First-principles data

At the r²SCAN+D3(BJ) level, 3R-MoS2 (applied [11-20]–[0001] shear of +4.5%) shows a hole mass (harmonic mean over directions) of 0.706 m_e, an energy relative to the unstrained cell of 1.986 meV/atom and a shear stress of 0.780 GPa. Measurements on unstrained MoS2 (2H, P63/mmc) find a hole mass of 0.8 m_e (in the basal plane, 20 K, ARPES).
At the PBEsol level, scotlandite (PbSO3) (applied [010]–[100] shear of +3.6%) shows a hole mass (harmonic mean over directions) of 2.472 m_e, an energy relative to the unstrained cell of 1.501 meV/atom and a shear stress of 0.971 GPa.
According to PBEsol, Ba2Lu2S5 (space group Ima2) has a hole mass (harmonic mean over directions) of 0.466 m_e.
At the r2SCAN level, Mg2Sc2MnS6 (space group C2/m) (remark: doubtful) shows a hole mass (harmonic mean over directions) of 1.491 m_e.
At the vdW-DF-C09 level, SiH8 (space group I-4m2) shows a hole mass (harmonic mean over directions) of 3.937 m_e.
At the PBEsol+D3 level, Cd4Zn4Se7Te (space group Pmm2) shows a hole mass (harmonic mean over directions) of 0.189 m_e.
According to LDA, C3H4I2O2 (space group P21/c) (P = 1.5 GPa) has a hole mass (harmonic mean over directions) of 1.739 m_e.
At the PBEsol level, Y3TaO7 (space group Cmcm) ((010)-plane biaxial strain: -3%, cell clamped out of plane) shows a hole mass (harmonic mean over directions) of 1.823 m_e, an energy relative to the unstrained cell of 32.74 meV/atom and a mean in-plane stress, positive in tension of -13.95 GPa.
At the r²SCAN+D3(BJ) level, C10H12O8 (space group P-1) (at 1.5 GPa) (remark: doubtful) shows a hole mass (harmonic mean over directions) of 4.639 m_e.
According to r2SCAN, BaCaTi2O6 (space group Amm2) (+1.5% biaxial strain in the (010) plane) has a hole mass (harmonic mean over directions) of 1.374 m_e, an energy relative to the unstrained cell of 4.762 meV/atom and a mean in-plane stress, positive in tension of 4.368 GPa.
According to PBEsol, Sr2AuBiO6 (space group C2/m) has a hole mass (harmonic mean over directions) of 2.939 m_e, a shear modulus (Hill average) of 31.65 GPa, a Young's modulus (Hill average) of 85.98 GPa, a Poisson's ratio (Hill average) of 0.358 and a longitudinal speed of sound in a polycrystal of 4.381 km/s.
At the HSE06+D3 level, CH3N3O2S (space group P-1) (remark: doubtful) shows a hole mass (harmonic mean over directions) of 4.121 m_e.
According to PBEsol, Sb2SSe2 (space group Cc) has a hole mass (harmonic mean over directions) of 0.740 m_e, a shear modulus (Hill average) of 9.69 GPa, a Young's modulus (Hill average) of 23.63 GPa, a Poisson's ratio (Hill average) of 0.219 and a longitudinal speed of sound in a polycrystal of 2.323 km/s.
At the r2SCAN level, reidite (ZrSiO4) (space group I41/a) shows a hole mass (harmonic mean over directions) of 1.571 m_e.
At the SCAN+rVV10 level, Sc2Se2Te (space group Immm) (+0.5% (001) biaxial strain) shows a hole mass (harmonic mean over directions) of 0.254 m_e, an energy relative to the unstrained cell of 0.309 meV/atom and a mean in-plane stress, positive in tension of 0.604 GPa.
At the r²SCAN+D3(BJ) level, C22H18O2 (space group P-1) (P = 2 GPa) (remark: doubtful) shows a hole mass (harmonic mean over directions) of 3.241 m_e.
According to PBEsol, GeSnSTe (space group R3m) (remark: doubtful: the gap is so narrow that the bands may be inverted) has a hole mass (harmonic mean over directions) of 0.172 m_e.
According to r²SCAN+rVV10, MgGe5O6 (space group P4mm) (at 3 GPa) has a hole mass (harmonic mean over directions) of 1.175 m_e.
At the r²SCAN+rVV10+SOC level, Cd3Zn5S6Te2 (space group P3m1) shows a hole mass (harmonic mean over directions) of 0.285 m_e.
According to r2SCAN, Mg2Pb5Se2Te5 (space group R3m) (remark: doubtful: the gap is so narrow that the bands may be inverted) has a hole mass (harmonic mean over directions) of 0.929 m_e.
According to SCAN+rVV10, Sr2CdZnO2S2 (space group P3m1) has a hole mass (harmonic mean over directions) of 0.615 m_e.
According to rVV10, GeH3Cl (space group Cmc21) (P = 2 GPa) (remark: doubtful) has a hole mass (harmonic mean over directions) of 1.074 m_e.
At the LDA level, C8H8ClNO6 (space group P-1) (P = 2 GPa) (remark: doubtful) shows a hole mass (harmonic mean over directions) of 5.359 m_e.
At the HSE06+D3(BJ) level, HfW2O8 (space group P-3m1) (remark: doubtful) shows a hole mass (harmonic mean over directions) of 3.419 m_e.
According to HSE06, KRhSe2 (space group R-3m) (under uniaxial strain of -2% in the [0001] direction) (remark: doubtful) has a hole mass (harmonic mean over directions) of 1.298 m_e.
At the r2SCAN level, MgPb3SnTe5 (space group R3m) shows a hole mass (harmonic mean over directions) of 0.130 m_e.
At the TPSS level, PbBi2S4 (space group Cmcm) (remark: doubtful) shows a hole mass (harmonic mean over directions) of 0.690 m_e.
According to PBEsol, CsNaBr2 (space group P4/nmm) (-0.75% biaxial strain in the (001) plane) has a hole mass (harmonic mean over directions) of 1.204 m_e, an energy relative to the unstrained cell of 0.478 meV/atom and a mean in-plane stress, positive in tension of -0.255 GPa.
According to PBEsol, Sr2Nb2O7 (space group C2/m) (remark: doubtful) has a hole mass (harmonic mean over directions) of 1.762 m_e.
At the r2SCAN level, SrTa2O6 (space group P-31m) (remark: doubtful) shows a hole mass (harmonic mean over directions) of 4.462 m_e.
According to r²SCAN+D3(BJ), PF3 (space group Ama2) (+0.75% (100) biaxial strain) (remark: doubtful) has a hole mass (harmonic mean over directions) of 5.706 m_e.
According to HSE06, CdSiO3 (space group P21/c) (under uniaxial strain of +1% in the [010] direction) (remark: doubtful) has a hole mass (harmonic mean over directions) of 3.427 m_e.